First-principles data

| crystal | space group | system | theory | remark | net magnetic moment [μB per atom] | experiment |
|---|---|---|---|---|---|---|
| manganese(II) oxide | P4₂/mmc, no. 131 | - | RPBE+U | not the ground state | 2.47 | - |
| MnGaSe₂I | P2/m, no. 10 | in the unit cell of MnGaSe₂Br | DFT (LDA) | - | 0.78 | - |
| PdPtNi2 | Cmmm | on the lattice of FePtNi2 | LDA (VWN) | - | 0.36 | - |
| BaFe₂ZrO₆ | P4/mmm, no. 123 | - | DFT (PBEsol) | - | 0.50 | - |
| ZnNiO₂ | R3̄m, no. 166 | - | DFT (LDA) | - | 0.50 | - |
| MgMnF₄ | Cmmm, no. 65 | uniaxial strain ∥ [010]: +1% | LDA (VWN) | - | 0.83 | - |
| rutile chromium dioxide | - | uniaxial strain ∥ [001]: +0.5% | PBEsol+U | - | 0.67 | unstrained CrO2 (rutile, P42/mnm): saturation moment per atom = 0.67 μB (magnetization) |
| vanadium disulfide | Pa3̄, no. 205 | biaxially strained by +1% in the (001) plane | revPBE | - | 0.51 | - |
| Co₄B₃ | C2/c, no. 15 | biaxially strained by +3% in the (100) plane | PW91 | - | 0.14 | - |
| WTi₂ReS₈ | P6̄m2, no. 187 | - | DFT (r2SCAN) | - | 0.07 | - |
| Fe₁₃Sn₃ | Pm3̄m, no. 221 | - | DFT (PBEsol) | - | 1.78 | - |
| NiFe | R3̄m, no. 166 | biaxially strained by +0.5% in the (0001) plane | DFT (PBEsol) | - | 1.55 | unstrained NiFe (alloy, Fm-3m): saturation moment per atom = 1.64 μB (magnetic induction) |
| V₄SeTe₇ | P3m1, no. 156 | in the unit cell of Mo₄SeTe₇ | rev-vdW-DF2 | - | 0.29 | - |
| CdI2-type iron(II) bromide | - | - | DFT (LDA) | - | 1.33 | saturation moment per atom = 1.416 μB (in a saturating field, 4.2 K, magnetization above the metamagnetic transition at 3.15 T) |
| Hf₃Mo₂CrN₆ | P3m1, no. 156 | uniaxial strain ∥ [112̄0]: +2% | DFT (r2SCAN) | not the ground state | 0.19 | - |
| HfVSn₂S₈ | C2/m, no. 12 | - | DFT (PBEsol) | - | 0.08 | - |
| Ba2Mn7F18 | P-1 | - | PBE+U | - | 0.18 | - |
| ZnNi₂O₄ | I4₁/a, no. 88 | - | LDA+U | - | 0.29 | - |
| L12 Fe₃Ga | - | - | DFT (PBE) | - | 1.75 | - |
| MnCd | Pm-3m | - | DFT (LDA) | not the ground state | 1.84 | - |
| Pd₃Fe | Pm3̄m, no. 221 | in the unit cell of Ni₃Fe | DFT (PBEsol) | - | 0.93 | unstrained Pd3Fe (Cu3Au type, Pm-3m): saturation moment per atom = 1.1 μB (polycrystal, atomically ordered, extrapolated to 0 K, magnetisation) |
| V₂S₃Te | P3m1, no. 156 | - | DFT (LDA) | - | 0.19 | - |
| manganese thiogallate | I4̄, no. 82 | - | PW91 | - | 0.71 | - |
| Mn₂FeTa₂O₈ | C2/c, no. 15 | - | DFT (r2SCAN) | - | 0.00 | - |